Computed values

tetragonal Sc₂CuAgSe₄ in I-42m, No. 121, under uniaxial strain of +0.75% in the [001] direction by r²SCAN => ⟨ε_⊥⟩ -0.290 %
tetragonal ZnCuAgGeTe₄ in I-4, No. 82, biaxial ε_∥ = +1.5%, (001) plane by r²SCAN => lowest optical phonon frequency at Γ (imaginary shown as negative) 42.53 cm^-1
tetragonal PdPtFe₂ in P4/mmm, No. 123 by LDA => magnetization M 1.54 μB/atom
L12 Ir₃Ti in Pm-3m, No. 221, biaxial ε_∥ = -1%, (111) plane by PBEsol => V/N 13.9 A^3/atom; vs experiment: unstrained Ir3Ti (Pm-3m): volume = 14.36 Å³/atom (diffraction)